{"formula": "Ni3TeO6", "sg": "R3, no. 146", "case": "spins ferromagnetic", "xc": "r²SCAN", "mean atomic volume [A^3/atom]": 10.3, "experimental value": "Ni3TeO6 (R3): volume = 10.34 Å³/atom (diffraction)"}
{"formula": "Cu2In2SnSb", "sg": "P-4m2, no. 115", "case": "+1.5% biaxial strain in the (001) plane", "xc": "GGA-PBE", "calculated energy gap [eV]": 0.00}